{"compound": "monoclinic H3TeCCl3", "space_group": "P2_1/c, #14", "system": "uniaxially strained by +2% along [010]", "method": "r2SCAN+D3(BJ)", "lattice constant b [Å]": 6.447, "unit cell dimension c [Å]": 10.53, "theoretical density [g/cm^3]": 2.783, "average nearest-neighbour interatomic distance [Å]": 1.750, "shortest Cl–neighbor distance in the first coordination shell [Å]": 2.382, "longest Cl–neighbour distance in the first coordination sphere [Å]": 2.929, "expt.": "H3TeCCl3 (P21/c): b = 6.436 Å (crystal structure determination, on the paper's own axes)"}
{"compound": "monoclinic Ni4Co4Si3Ge", "space_group": "Pm, #6", "system": "uniaxially strained by -1% along [010]", "method": "PET-OMat-S (machine-learned potential)", "total energy per atom referenced to zero strain [meV/atom]": 0.672, "uniaxial stress σ (positive in tension) [GPa]": -2.001}